We ran PET-OMat-S (machine-learned potential) on Ni$_{2}$HfAs$_{2}$ (nickel hafnium arsenide) in No. 164 and found that its shear modulus (Hill average) is 17.49 GPa, its Young's modulus (Hill average) is 50.35 GPa, its elastic constant C11 is 218.5 GPa, its elastic constant C12 is 112.4 GPa, its elastic constant C13 is 97.69 GPa and its elastic constant C33 is 194.4 GPa.
When the Ta-Pd compound TaPd$_{5}$ in No. 65 is calculated with r2SCAN, the volume is 15.2 Å³/atom.
We ran HSE06 on the Hf-Ni-Ga compound Hf$_{2}$NiGa$_{3}$ in No. 166 and found that its formation energy is -0.52 eV/atom.
We ran r²SCAN+D3(BJ) on the Au-In-Sn compound AuInSn in No. 216 and found that its density of states within about 0.2 eV of the Fermi level is 0.318 states/eV per atom and its mean Fermi velocity is 11.37 10⁵ m/s.
When NiSiO$_{3}$ in No. 148 (under uniaxial strain of -2.25% in the [0001] direction, other dimensions fixed) is calculated with PBEsol+U, the net magnetic moment is 0.40 μB/atom.
We ran HSE06 on CaPtZnAl2 in I4mm and found that its volume is 19.5 Å³/atom.
When ScTiP$_{2}$ (scandium titanium phosphide) in No. 166 (under an applied pressure of 10 GPa) is calculated with PBEsol, the volume is 15.3 Å³/atom.
When Mg2Zn4S3Te3 in P3m1 (on the lattice of Cd2Zn4S3Te3) is calculated with SG4, the theoretical band gap is 0.36 eV.
When VW$_{3}$N$_{4}$ (vanadium tungsten nitride) in No. 38 is calculated with PBEsol, the bulk modulus is 393 GPa.
When the Mg-Sc-Au-Zn compound Mg$_{2}$Sc$_{2}$Au$_{3}$Zn in No. 115 is calculated with PET-OMat-S (machine-learned potential) (remark: without LO-TO splitting), the highest zone-center phonon frequency is 250 cm-1.
We ran HISS on CaRuN (calcium ruthenium nitride) in No. 131 and found that its volume is 15.4 Å³/atom.
We ran PET-OMAD-S (machine-learned potential) on the Ti-Nb-V-Bi compound TiNbVBi in No. 139 (under biaxial strain of -0.5% in the (100) plane) and found that its lowest optical phonon at the zone centre (negative if imaginary) is 59.63 cm⁻¹.
We ran LAK on CaPtPb$_{2}$O$_{6}$ (calcium platinum lead oxide) in No. 65 (under uniaxial strain of +4.5% in the [100] direction, other dimensions fixed) and found that its theoretical band gap is 0.00 eV.
We ran WC on TaNbCo$_{2}$Si$_{2}$ (tantalum niobium cobalt silicide) in No. 115 (under biaxial strain of +0.75% in the (001) plane) and found that its energy relative to the unstrained cell is 1.985 meV/atom and its mean in-plane stress, positive in tension is 2.925 GPa.
We ran r2SCAN on the Zr-V-Fe compound Zr$_{2}$VFe$_{3}$ in No. 166 (under an applied pressure of 16 GPa) (remark: doubtful) and found that its change in volume is -10.10 %.
We ran LDA on PtS$_{2}$ (platinum sulfide) in No. 186 (using the SnS$_{2}$ cell parameters) and found that its theoretical band gap is 1.00 eV. Measurements on unstrained PtS2 (P-3m1) find a band gap of 0.95 eV (layer-type structure).
We ran PBEsol on half-Heusler TiIrAs in F-43m (-1% biaxial strain in the (001) plane) and found that its energy relative to the unstrained cell is 2.319 meV/atom and its mean in-plane stress, positive in tension is -2.154 GPa.
We ran r2SCAN on the Mg-Hf-Pt-Zn compound MgHfPtZn in No. 216 (under an applied pressure of 10 GPa) and found that its lowest optical phonon at the zone centre (negative if imaginary) is 114.5 cm⁻¹.
When Ti$_{2}$FeIr$_{2}$PdAl$_{2}$ in No. 115 (under biaxial strain of +1% in the (001) plane) is calculated with r2SCAN, the lowest optical phonon at the zone centre (negative if imaginary) is 111.9 cm⁻¹.
We ran r2SCAN on kotulskite (PdTe) in P63/mmc (+1.2% uniaxial strain along [1-100]) and found that its volume is 21.8 Å³/atom. In the lab, unstrained PdTe (P63/mmc) shows a volume of 21.17 Å³/atom (diffraction).
We ran PET-OMAD-S+D3(BJ) (machine-learned potential) on 4H-SnS2 in P63mc (+5.4% shear strain between [0001] and [1-100]) (remark: doubtful: it relaxed to a cell whose proportions differ from the given one's by over 8%; without LO-TO splitting) and found that its highest zone-center phonon frequency is 354 cm-1. When unstrained SnS2 (P-3m1) is measured, the highest zone-centre phonon is 339 cm⁻¹ (single crystal, room-temperature far-infrared reflectivity).
We ran r2SCAN on Zr$_{4}$TiNb$_{3}$Ge$_{4}$ (zirconium titanium niobium germanide) in No. 121 and found that its density is 7.333 g/cm³, its mean distance to the nearest neighbour is 2.754 Å, its lattice constant a is 5.427 Å, its lattice constant c is 15.10 Å, its mean distance from Ti to its 8 nearest neighbours is 2.726 Å and its mean distance from Nb to its 8 nearest neighbours is 2.736 Å.
We ran HISS+SOC on TaNb$_{2}$C$_{2}$ (tantalum niobium carbide) in No. 71 and found that its density of states within about 0.2 eV of the Fermi level is 0.257 states/eV per atom.
We ran PET-OMat-S (machine-learned potential) on Ti3CuAl2 in P3m1 and found that its formation energy is -0.06 eV/atom.